{"formula": "YMgCdIn", "sg": "Pmmm", "xc": "r2SCAN", "formation energy from the elements [eV/atom]": -0.4}
{"formula": "TiO(SO4) (titanium oxide sulfate)", "sg": "Cmc2_1", "measured": "TiO(SO4) (phase not stated): formation enthalpy = -1637 kJ/mol (298 K)", "xc": "r2SCAN+D4", "formation energy from the elements [eV/atom]": -2.3}
{"formula": "Ni2In-type dimagnesium silicide", "measured": "Mg2Si (Fm-3m): formation enthalpy = -67 kJ/mol", "xc": "r2SCAN", "formation energy from the elements [eV/atom]": 0.0}
{"formula": "KTaO2(OH)2", "sg": "P31m", "xc": "r2SCAN", "formation energy from the elements [eV/atom]": -2.2}
{"formula": "RbBi2F7", "sg": "Cmm2", "xc": "PBE0", "formation energy from the elements [eV/atom]": -2.6}
{"formula": "LiNbIrIn", "sg": "F-43m", "xc": "r2SCAN", "formation energy from the elements [eV/atom]": -0.5}
{"formula": "CsMoO2F3", "sg": "Imma", "xc": "HSE06", "formation energy from the elements [eV/atom]": -2.6}
{"formula": "Li5Sc2TaO8", "sg": "C2", "xc": "HSE06", "formation energy from the elements [eV/atom]": -2.8}
{"formula": "Cs3NbO4", "sg": "I-42m", "case": "NM calculation", "xc": "r2SCAN", "formation energy from the elements [eV/atom]": -2.3}
{"formula": "Gd2SnSe2I4", "sg": "P-3m1", "xc": "r2SCAN+rVV10", "formation energy from the elements [eV/atom]": -1.4}
{"formula": "TbN", "sg": "Fm-3m", "measured": "formation enthalpy = -332 kJ/mol (rock salt)", "xc": "r2SCAN", "formation energy from the elements [eV/atom]": -1.9}
{"formula": "SrCu2As2", "sg": "I4/mmm", "xc": "PBEsol", "formation energy from the elements [eV/atom]": -0.5}
{"formula": "Cs2ThBr6", "sg": "P-3m1", "xc": "r2SCAN+rVV10", "formation energy from the elements [eV/atom]": -2.1}
{"formula": "RbNa2CuCl4", "sg": "Cmcm", "xc": "r2SCAN", "formation energy from the elements [eV/atom]": -1.7}
{"formula": "RbNaBe2(BO3)2", "sg": "P-3m1", "xc": "HSE06", "formation energy from the elements [eV/atom]": -2.4}
{"formula": "MgZr2CF4", "sg": "R-3m", "xc": "r2SCAN+rVV10", "formation energy from the elements [eV/atom]": -3.0}
{"formula": "Cs4ZrTe3Se", "sg": "P21/m", "xc": "r2SCAN+rVV10", "formation energy from the elements [eV/atom]": -1.4}
{"formula": "BaSn3", "sg": "P63/mmc", "measured": "formation enthalpy = -189 kJ/mol (from Ba and grey Sn)", "xc": "r2SCAN", "formation energy from the elements [eV/atom]": -0.5}
{"formula": "NaCdAs", "sg": "Pnma", "xc": "HSE06+D3", "formation energy from the elements [eV/atom]": -0.5}
{"formula": "NaPo6Te2", "sg": "P-3m1", "xc": "r2SCAN", "formation energy from the elements [eV/atom]": -0.1}
{"formula": "ScMgPt2", "sg": "P4/mmm", "xc": "r2SCAN", "formation energy from the elements [eV/atom]": -1.1}
{"formula": "Y2BiTh2O6", "sg": "I4/mmm", "xc": "r2SCAN", "formation energy from the elements [eV/atom]": -3.6}
{"formula": "TiPd2Pt", "sg": "I4/mmm", "xc": "r2SCAN", "formation energy from the elements [eV/atom]": -0.7}
{"formula": "Tl2SnSb2Se6", "sg": "P-3", "xc": "r2SCAN+rVV10", "formation energy from the elements [eV/atom]": -0.4}